Simulation summary

GGA-PBEsol predicts that Hg5MnSe2Te4 (P3m1) (remark: not the ground state) has a net magnetic moment of 0.41 μB per atom.
HSE predicts that Hf2ZrN (hafnium zirconium nitride) (Cmmm) (uniaxial strain ∥ [010]: -1.2%) (remark: without LO-TO splitting) has a highest zone-center phonon frequency of 637 cm⁻¹.
GGA-PBEsol gives Na2La4Ta2S11O (P1) a static dielectric constant of 28.2.
vdW-DF3-opt2 predicts that the Hf-Zr-Rh compound Hf2ZrRh (P4/mmm) has a density of states within about 0.2 eV of the Fermi level of 0.907 states/eV per atom and a mean Fermi velocity of 3.588 10⁵ m/s.
GGA-PBEsol gives KTlS2 (potassium thallium sulfide) (P-6m2) (using the RbTlS2 cell parameters) a calculated smallest direct gap of 1.600 eV.
GGA-PBEsol predicts that cubic perovskite SrSiO3 (pressurized to 10 GPa) (remark: without LO-TO splitting) has a highest zone-center phonon frequency of 682 cm⁻¹.
PET-OMAD-S (machine-learned potential) predicts that Ga2AlB3N2P4 (Cm) (-0.75% biaxial strain in the (001) plane) (remark: without LO-TO splitting) has a highest zone-center phonon frequency of 910 cm⁻¹.
r2SCAN+SOC gives the Pd-Zn compound Pd2Zn3 (R-3m) a volume of 14.0 Å³ per atom.
HSE predicts that MgCd3S2Se2 (R3m) has a calculated band gap of 1.83 eV.
DFT-LDA predicts that InAl3P3Sb (P3m1) has an elastic constant C33 of 153.4 GPa, an elastic constant C44 of 30.45 GPa, a Poisson's ratio (Hill average) of 0.278, a Vickers hardness (empirical estimate) of 5.780 GPa, a longitudinal speed of sound in a polycrystal of 5.813 km/s and a transverse speed of sound in a polycrystal of 3.225 km/s.
As measured, unstrained TiS2 (P-3m1) has a volume of 19.14 Å³/atom (diffraction). vdW-DF3-opt1 predicts that 1T-TiS2 (uniaxial strain ∥ [11-20]: +1%) has a volume of 18.5 Å³ per atom.
MS-PBEl predicts that the Ir-Pt compound Ir4Pt (I4/m) has a volume of 14.1 Å³ per atom.
mBEEF gives TiSiO4 (I-4m2) a volume of 10.0 Å³ per atom.
rVV10 predicts that Pt3SSe2Te3 (P3m1) (+1% uniaxial strain along [1-100]) has a lowest optical phonon at the zone centre (negative if imaginary) of 26.78 cm⁻¹.
HISS gives InGa2AsSb2 (P3m1) (ε_biax = -1.5% in the (10-10) plane) a volume of 27.8 Å³ per atom.
r²SCAN gives HgBeZn2S2Se2 (P2) a lowest optical phonon at the zone centre (negative if imaginary) of 47.51 cm⁻¹.
SevenNet-0 (machine-learned potential) predicts that the Ni-Al compound NiAl2 (Fm-3m) has a formation energy of -0.52 eV per atom.
Measurements on ZnSnP2 (I-42d) find a band gap of 1.66 eV (chalcopyrite, at Γ). PBEsol0 gives chalcopyrite ZnSnP2 a calculated smallest direct gap of 2.229 eV.
r²SCAN gives the Zr-Ti-Zn compound ZrTiZn (P4/nmm) a resistivity from phonons at 300 K (in the basal plane) of 62.04 μΩ cm, a resistivity from phonons at 300 K (along c) of 142.0 μΩ cm, an electron-phonon coupling constant λ of 0.816 and an electrons' mean free path at 300 K of 1.702 nm.
PBEsol+DMFT gives L10 VPt (ε_biax = +3% in the (100) plane) a calculated band gap of 0.00 eV.
Measurements on unstrained Ti (P63/mmc) find a volume of 17.64 Å³/atom (diffraction). MEAM (force field) predicts that Ti (P6/mmm) (uniaxial strain ∥ [0001]: +0.75%) has a volume of 17.8 Å³ per atom.
PBEsol+SOC gives Eu2Pd4AsP3 (Amm2) a calculated band gap of 0.00 eV.
DFT-LDA gives Mg2Sb2SeS3I2 (Cm) a volume of 24.1 Å³ per atom.
Measurements on unstrained CdSe (P63mc) find a volume of 28.05 Å³/atom (diffraction). SevenNet-0 (machine-learned potential) predicts that zinc-blende CdSe (F-43m) (-3% uniaxial strain along [111]) has a volume of 29.6 Å³ per atom.
GGA-PBEsol gives LaNiRuSi2 (lanthanum nickel ruthenium silicide) (I-4m2) a volume of 16.6 Å³ per atom.
HSE predicts that KRb3In4Pb2Sn2 (I4mm) has a volume of 36.4 Å³ per atom.
DFT-LDA predicts that the Hf-Rh-Cu compound Hf2RhCu (P4/mmm) has a calculated band gap of 0.00 eV.
HSE gives the Ir-Ga-Al compound Ir3Ga2Al (P4/mmm) a lowest optical phonon at the zone centre (negative if imaginary) of 73.02 cm⁻¹.
r²SCAN predicts that the Zr-Sc-Ag compound ZrScAg8 (P4/m) has a lattice constant a of 6.624 Å, a lattice constant c of 4.061 Å, a density of 9.311 g/cm³ and a mean distance to the nearest neighbour of 2.912 Å.
Measurements on NaSe (P63/mmc) find a formation enthalpy of -193.9 kJ/mol, or -1.005 eV/atom (reaction calorimetry in liquid ammonia). PET-OMat-S (machine-learned potential) predicts that NaSe (sodium selenide) (P6_3/mmc) has a formation energy of -0.84 eV per atom.
In experiments on K3SbTe3 (P213), the volume is 40.09 Å³/atom (diffraction). GGA-PBEsol predicts that K3SbTe3 (R3m) has a volume of 37.8 Å³ per atom.
r2SCAN+rVV10 predicts that Sr6S5Te (C2/m) has a hole mass (harmonic mean over directions) of 0.551 m_e.